Computed values

Q: What does optB86b-vdW give for the Ti-Mn-Ir-Pd compound TiMnIrPd [P4_2/mmc, #131]?
A: The density of states within about 0.2 eV of the Fermi energy is 0.890 states/eV per atom, the spin polarisation near the Fermi level is -34.75 % and the maximum local spin moment is 3.389 Bohr magnetons.

Task: estimate the r2SCAN result for the Ta-Sn compound Ta3Sn [Pm-3n, #223] (+2% [111] uniaxial strain).
Answer: density of states within about 0.2 eV of the Fermi energy 1.026 states/eV per atom, E(ε) − E(0) 1.846 meV per atom and uniaxial stress (tension positive) 1.444 GPa

Q: What does r2SCAN+D3(BJ)-ATM give for C6H6N4O2 [P-1] (at 4 GPa)?
A: The volume is 8 A^3/atom.
As measured, C6H6N4O2 (P-1) at ambient pressure has a volume of 9.31 Å³/atom (153 K, diffraction).

Task: estimate the GAM result for the Mo-Ir-Rh-Cu compound Mo4IrRhCu2 [P4/mmm, #123].
Answer: density of states within about 0.2 eV of the Fermi energy 1.231 states/eV per atom